Calculated properties

monoclinic Al3InO6 (Cm), +1% biaxial strain in the (001) plane / GGA-PBE (remark: doubtful) / hole effective mass (harmonic mean over directions) 3.428 mₑ
monoclinic AlInO3 (C2/m) / GGA-PBE (remark: doubtful: it includes the strain energy of another functional's geometry) / formation enthalpy -2.11 eV per atom
cubic IrSc (Pm-3m), on the lattice of LuIr / PET-OMAD-S (machine-learned potential) (remark: without LO-TO splitting) / top zone-centre optical mode 159 cm⁻¹
Ti2Te2P, sheet / WC / calculated band-gap energy 0.00 eV
In2AlP3 (P3m1), on the lattice of In2AlAs3 / GGA-PBE / B0 37 GPa
trigonal W2Ta2Se5Te3 (P3m1), +1.5% biaxial strain in the (0001) plane / DFT-LDA / calculated band-gap energy 0.00 eV
cubic Ga3Y (Pm-3m) / GGA-PBEsol (remark: doubtful) / average band velocity magnitude at EF 7.698 10⁵ m/s
trigonal Cd2SeTe (P3m1) / PBE+D3(BJ) / C33 74.11 GPa / C44 9.37 GPa / ν (Hill average) 0.397 / polycrystalline P-wave velocity 3.255 km/s / transverse sound velocity vt of the polycrystalline aggregate 1.345 km/s / Debye temperature ΘD from the average sound velocity 143.9 K
monoclinic Sn2Cu3Ag3 (Pm), +2% biaxial strain in the (100) plane / GGA-PBEsol / DOS near EF (about ±0.2 eV) 0.270 states/eV per atom / total energy per atom referenced to zero strain 5.042 meV/atom / mean biaxial stress (tension positive) 2.388 GPa
monoclinic Sn5Ge3O8 (Cm) / r²SCAN / effective mass of electrons 0.31 mₑ
rhombohedral Sn2Cu3Ni3 (R-3m) / MACE-MPA-0 (machine-learned potential) / volume per atom 13.6 A^3/atom
hexagonal CuCo (P-6m2), +1% uniaxial strain along [11-20] / GGA-PBEsol / volume per atom 11.0 A^3/atom
orthorhombic LiSbO2 (Pmma), +3% biaxial strain in the (001) plane, other dimensions held / HSE06@PBE / calculated band-gap energy 2.59 eV
tetragonal NbTiO4 (I4_1/a) / DFT-LDA / volume per atom 9.9 A^3/atom
Nb2SnO6 (P-3m1), at 6 GPa / GGA-PBE / calculated band-gap energy 0.86 eV [experimental value: Nb2SnO6 (C2/c) at ambient pressure: optical gap = 2.33 eV (roughly, with about 2.45 eV in most powders from a flux, at an unstated temperature, by diffuse reflectance)]
Sr2RuSnO6 (P4/mmm) / GGA-PBE (remark: not the ground state) / volume per atom 13.2 A^3/atom